[PET-MAD-S 1.6 (machine-learned potential)] NbAl2Ir [P4/mmm]: V/N = 15.1 Å³/atom
[RPBE] H-phase Ti2CS: V/N = 12.8 Å³/atom; vs experiment: volume 12.49 Å³/atom (diffraction)
[PET-OMAD-S (machine-learned potential)] KI [Pm-3m]: V/N = 37.7 Å³/atom; vs experiment: KI (Fm-3m): volume 43.78 Å³/atom (diffraction)
[DFT-LDA] CdK4As2 [R-3m]: V/N = 35.3 Å³/atom; vs experiment: volume 38.42 Å³/atom (diffraction)
[PET-OMAD-S (machine-learned potential)] alpha-Zr [P63/mmc], 1.5 GPa: V/N = 22.1 Å³/atom; vs experiment: Zr (P63/mmc) at ambient pressure: volume 23.28 Å³/atom (diffraction)
[DFT (PBEsol)] anti-CdCl2-type Cs2O, 1.5 GPa: V/N = 29.7 Å³/atom; vs experiment: Cs2O (R-3m) at ambient pressure: volume 33.10 Å³/atom (diffraction)
[PET-OMAD-S (machine-learned potential)] vacancy-ordered double perovskite PbCs2Cl6: V/N = 31.5 Å³/atom; vs experiment: volume 31.39 Å³/atom (diffraction)
[SevenNet-l3i5+D3(BJ) (machine-learned potential)] ZnSiN2 [R3m], (0001) biaxial strain, ε = -1.5%: V/N = 10.2 Å³/atom
[DFT (PBEsol)] Mg2SrN2 [P-3m1]: V/N = 14.3 Å³/atom
[DFT (PBEsol)] AlB2-type NbB2 [P6/mmm], at 2 GPa: V/N = 9.0 Å³/atom
[Tersoff (force field)] 2H-Si0.5Ge0.5: V/N = 21.3 Å³/atom
[DFT (PBEsol)] rock-salt LaSe [Fm-3m], +1.5% biaxial strain in the (001) plane: V/N = 28.0 Å³/atom; vs experiment: unstrained LaSe (Fm-3m): volume 27.65 Å³/atom (diffraction)
[DFT (PBEsol)] CsCl-type AlNi: V/N = 11.7 Å³/atom; vs experiment: volume 11.96 Å³/atom (diffraction)
[PBEsol+D3] delafossite AlCuO2 [R-3m]: V/N = 9.8 Å³/atom; vs experiment: volume 10.04 Å³/atom (diffraction)
[DFT (PBEsol)] NiAs-type CuSn, [0001] axis strained uniaxially by +2%: V/N = 18.5 Å³/atom; vs experiment: unstrained CuSn (P63/mmc): volume 19.33 Å³/atom (diffraction)
[revPBE] hcp Y: V/N = 33.7 Å³/atom; vs experiment: volume 33.01 Å³/atom (diffraction)
[PBEsol+D3(BJ)] 2H-SnS2: V/N = 21.1 Å³/atom
[CHGNet 0.3.0 (machine-learned potential)] ordered In0.5Al0.5N [P3m1], (10-10) biaxial strain, ε = -2.4%: V/N = 13.0 Å³/atom
[DFT (PBEsol)] La4P3Se [Pm-3m]: V/N = 26.8 Å³/atom
[DFT (PBEsol)] Ni3Mg2N [R-3m]: V/N = 11.4 Å³/atom
[PET-OMAD-S (machine-learned potential)] CaCdC2O6 [R-3]: V/N = 11.8 Å³/atom
[r2SCAN meta-GGA] Ru3Al2Ti [P4/mmm]: V/N = 13.7 Å³/atom
[PET-OMat-S (machine-learned potential)] GaCuAg [P3m1]: V/N = 15.6 Å³/atom
[DFT (PBEsol)] cubic LiI, (001) biaxial strain, ε = -1.5%: V/N = 25.2 Å³/atom; vs experiment: unstrained LiI (Fm-3m): volume 27.00 Å³/atom (diffraction)